First-principles data

Ca-Sc-Zn-Ga compound CaScZnGa (F-43m)
functional: DFT (PBEsol)
electron-phonon resistivity at 300 K: 25.0 uOhm cm

WMo<sub>2</sub>S<sub>5</sub>Te (P3m1)
functional: r2SCAN+D3(BJ)
cell length a: 3.226 Å
c: 18.93 Å
volumetric mass density: 6.461 g cm⁻³
average distance from each atom to its closest neighbor: 2.441 Å
shortest Mo nearest-neighbour distance: 2.394 Å
maximum first-shell Mo–neighbour separation r<sub>max</sub>: 2.692 Å

ordered In<sub>2</sub>Se<sub>2.5</sub>S<sub>0.5</sub> (Cm)
functional: r2SCANh
calculated energy band gap: 1.38 eV

TiN (P-62m)
functional: DFT (PBEsol)
ΔH<sub>f</sub>: -1.50 eV/atom
measured: TiN (rock-salt (B1), Fm-3m): formation enthalpy = -338 kJ/mol (293 K)

ZnSn2C3N6 (C2/m), at 16 GPa
functional: rev-vdW-DF2
lowest Γ-point phonon frequency excluding acoustic modes (imaginary reported as negative): -142.5 cm⁻¹

magnesium zinc mercury oxide MgZnHgO<sub>3</sub> (P2/m), -2% uniaxial deformation along [001]
functional: rMS-RPBEl
calculated direct gap E<sub>g</sub>,dir: 1.157 eV

CuSiP<sub>2</sub> (I-42d)
functional: PET-MAD-S 1.6 (machine-learned potential)
Hill shear modulus: 26.11 GPa
E<sub>VRH</sub>: 71.63 GPa
C<sub>11</sub>: 112.9 GPa
C<sub>12</sub>: 92.47 GPa
C<sub>13</sub>: 75.77 GPa
C<sub>33</sub>: 123.2 GPa

Ga<sub>3</sub>NP<sub>2</sub> (Imm2)
functional: MS-PBEl
cell volume per atom: 17.1 Å3/atom

Ta-Zn-Bi compound TaZnBi (I4/mmm)
functional: optB88-vdW
electronic DOS in a window of about ±0.2 eV centered on the Fermi energy: 0.343 states/eV per atom

BeCaSnSiP<sub>4</sub> (I-4)
functional: PBEsol+D3(BJ)
remark: doubtful
orientationally averaged effective hole mass (harmonic average): 0.519 mₑ

MgYCu2Si2 (P-3m1)
functional: DFT (PBEsol)
ΔH<sub>f</sub>: -0.50 eV/atom

HfCdNAs (R-3m)
functional: PET-OMat-S (machine-learned potential)
remark: without LO-TO splitting
highest phonon wavenumber at q = 0 (without LO–TO splitting): 602 cm⁻¹

Fe-Co-Mn compound Fe<sub>3</sub>CoMn<sub>2</sub> (P4/mmm), pressurized to 10 GPa
functional: BEEF-vdW
remark: doubtful
cell volume per atom: 10.6 Å3/atom

In2Al5As4Bi3 (R3m)
functional: PET-OMat-S (machine-learned potential)
ΔH<sub>f</sub>: -0.13 eV/atom

V5Mo (P-3m1), +1.2% biaxial strain in the (0001) plane
functional: OFR2
remark: doubtful
elastic strain energy: 1.936 meV atom⁻¹

GaAlBP<sub>3</sub> (P3m1), pressurized to 16 GPa
functional: MS1
cell volume per atom: 15.4 Å3/atom

Mo7Rh (P4/mmm)
functional: WC
remark: doubtful: it includes the strain energy of another functional's geometry
ΔH<sub>f</sub>: 0.07 eV/atom

WPO4 (Amm2)
functional: DFT (PBEsol)
electronic DOS in a window of about ±0.4 eV centered on the Fermi energy: 0.315 states/eV per atom
Hill shear modulus: 45.89 GPa
E<sub>VRH</sub>: 123.6 GPa
frequency of the highest optical mode at Γ in the computed cell: 999.2 cm⁻¹
Poisson's ratio ν<sub>H</sub> in the Hill approximation: 0.347
longitudinal sound speed in the polycrystalline material: 6.277 km s⁻¹

In (R-3m)
functional: hybrid DFT (HSE06)
cell volume per atom: 26.8 Å3/atom
measured: In (I4/mmm): volume = 26.14 Å³/atom (diffraction)

Na2PdH6 (Fm-3m), +3% uniaxial strain along [001]
functional: DFT (r2SCAN)
volumetric mass density: 2.697 g cm⁻³
average distance from each atom to its closest neighbor: 1.833 Å
shortest H nearest-neighbour distance: 1.623 Å
maximum first-shell H–neighbour separation r<sub>max</sub>: 1.624 Å
average transverse strain: -0.670 %

In-Au-Sn compound In<sub>2</sub>AuSn<sub>2</sub> (P3m1)
functional: PET-OMat-S (machine-learned potential)
Hill shear modulus: 7.33 GPa
E<sub>VRH</sub>: 20.79 GPa
C<sub>11</sub>: 47.92 GPa
C<sub>12</sub>: 36.67 GPa
C<sub>13</sub>: 40.26 GPa
C<sub>33</sub>: 57.53 GPa

Ca3YLu2Rh6 (Cmmm)
functional: HSE12
cell volume per atom: 19.5 Å3/atom

Ti3IrGa5 (P-62m)
functional: DFT (PBEsol)
ΔH<sub>f</sub>: -0.52 eV/atom

LiCu<sub>3</sub>SSe (P3m1)
functional: DFT (LDA)
electron effective mass: 0.21 mₑ